Simulation summary

We ran EV93 on orthorhombic MgGeF$_4$ (Amm2) and found that its hole effective mass (harmonic mean over directions) is 2.225 mₑ.
When AlSc2In2N5 (Imm2) is calculated with PET-OMat-S (machine-learned potential), the enthalpy of formation is -0.83 eV/atom.
When trigonal CaMg$_2$P$_2$O$_8$ (P$\bar{3}$) is calculated with HSE06 hybrid DFT, the volume is 13.5 Å^3/atom.
We ran HSE06 hybrid DFT on monoclinic Cu$_2$CdSnSeTe$_3$ (Cm) and found that its theoretical minimum direct energy gap is 0.675 eV.
When SiO2 (C2221) (+2.4% shear strain between [100] and [010]) is calculated with GGA-PBEsol, the static dielectric constant ε$_0$ is 4.0. As measured, unstrained SiO2 (amorphous, quartz glass) has a static permittivity of 3.8.
We ran r2SCAN meta-GGA on BiSc3In2N6 (P3m1) and found that its volume is 12.7 Å^3/atom.
When hexagonal titanium ditelluride (TiTe$_2$) (P6$_3$/mmc) is calculated with vdW-DF2, the enthalpy of formation is -0.57 eV/atom. Experiment gives TiTe2 (P-3m1) a formation enthalpy of -50.9 kcal/mol, or -0.736 eV/atom.
We ran HSE06 hybrid DFT on cubic CuAg$_7$P$_4$ (P$\bar{4}$3m) and found that its volume is 18.1 Å^3/atom.
We ran GFN1-xTB (tight binding) on rock salt indium(III) nitride (+4.5% shear strain between [110] and [001]) and found that its ΔE vs. the undeformed cell is 4.565 meV per atom and its tangential stress is 2.264 GPa.
We ran HSE06 hybrid DFT on rhombohedral CuAl$_4$InO$_8$ (R3m) (on the lattice of CuAl4GaO8) and found that its theoretical electronic band gap is 2.36 eV.
We ran r2SCAN meta-GGA on monoclinic Ba$_2$AgAuO$_4$ (C2/m) and found that its electron effective mass m* is 0.72 mₑ.
When orthorhombic Sc$_2$InF$_7$ (Cmmm) is calculated with r2SCAN meta-GGA, the electron effective mass m* is 2.49 mₑ.
We ran r2SCAN+SOC on HfV3CN2 (Imm2) and found that its enthalpy of formation is -0.99 eV/atom.
We ran HSE06+D3(BJ) on trigonal W$_3$MoS$_5$Se$_3$ (P3m1) (+1.6% uniaxial strain along [11-20], other dimensions held) and found that its theoretical minimum direct energy gap is 1.607 eV, its ΔE vs. the undeformed cell is 3.562 meV per atom and its uniaxial stress (tension positive) is 4.000 GPa.
When monoclinic Ba$_2$CdC$_3$N$_6$ (C2/m) is calculated with BLYP (remark: doubtful: the cell and its end members may not have kept one structure), the enthalpy of mixing ΔH$_{mix}$ from the R$\bar{3}$m end members CdCN$_2$ and BaCN$_2$ is 21.25 meV per atom.
We ran SCAN+rVV10 on pyrophyllite dehydroxylate (Al$_2$Si$_4$O$_{11}$) and found that its volume is 12.7 Å^3/atom. In experiments on it, the volume is 13.02 Å³/atom (diffraction).
We ran PBE0 on rhombohedral MgCd$_3$SeTe$_3$ (R3m) (+1.2% shear strain between [11-20] and [0001]) and found that its theoretical electronic band gap is 2.31 eV.
We ran PET-OMat-S (machine-learned potential) on tetragonal RuCo$_2$GeSi$_2$ (P4mm) and found that its volume is 12.1 Å^3/atom.
We ran r2SCAN+D3(BJ)-ATM on triclinic KGaGeSeS$_3$ (P1) (remark: doubtful: it includes the strain energy of another functional's geometry) and found that its enthalpy of formation is -0.86 eV/atom.
We ran rev-vdW-DF2 on tetragonal B$_2$AsN (P$\bar{4}$m2) and found that its enthalpy of mixing ΔH$_{mix}$ from the F$\bar{4}$3m end members BN and BAs is 711.0 meV per atom.
We ran PET-MAD-S 1.6 (machine-learned potential) on PbSnSSe (R-3m) (-2% biaxial strain in the (0001) plane) (remark: without LO-TO splitting) and found that its maximum zone-center phonon frequency (no LO-TO splitting) is 226 cm⁻¹.
When ScTi2Ga4 (I4/mmm) is calculated with GGA-PBEsol, the bulk resistivity at room temperature is 31.7 μΩ·cm.
We ran r2SCAN+D3(BJ) on zinc-blende ZnSe (F-43m) (+4.5% uniaxial strain along [110]) and found that its ΔE vs. the undeformed cell is 10.48 meV per atom and its uniaxial stress (tension positive) is 3.453 GPa.
We ran DD-RSH-CAM on AgCd2AlTe4 (I-42m) (-1.5% biaxial strain in the (001) plane) and found that its theoretical electronic band gap is 2.03 eV.
We ran rev-vdW-DF2 on rhombohedral tungsten disulphide (+4.5% biaxial strain in the (0001) plane) (remark: doubtful: two programs disagree under rev-vdW-DF2) and found that its κ$_L$,c(300 K) is 3.635 W/m-K. As measured, unstrained WS2 (P63/mmc) has a thermal conductivity of 1.7 W/(m K) (along c, 295 K).
When tetragonal RuCuAl$_4$ (P4/mcc) is calculated with GGA-PBEsol, the volume is 15.4 Å^3/atom.
When orthorhombic AuSi (Immm) (on the lattice of CuSi) is calculated with HSEsol, the near-Fermi-level density of states (DOS, window half-width ≈ 0.2 eV) is 0.150 states/eV per atom.
We ran DFT-LDA on tetragonal As$_2$O$_2$Te (I4/mmm) and found that its near-Fermi-level density of states (DOS, window half-width ≈ 0.2 eV) is 0.124 states/eV per atom.
When ferroelectric LiTaO3 (R3c) (+0.8% biaxial strain in the (10-10) plane) is calculated with GW (G₀W₀@PBEsol), the theoretical minimum direct energy gap is 5.503 eV. In the lab, unstrained LiTaO3 (R3c) shows a smallest direct gap of 4.9 eV (298 K).
When tetragonal BaVNiSb$_2$ (I$\bar{4}$m2) is calculated with r2SCAN meta-GGA (remark: without LO-TO splitting), the maximum zone-center phonon frequency (no LO-TO splitting) is 267 cm⁻¹.
We ran optB88-vdW on InBNAs (Amm2) and found that its volume is 20.0 Å^3/atom.
When ZrTe2 (P63mc) is calculated with HSE06+D3(BJ), the theoretical electronic band gap is 0.00 eV.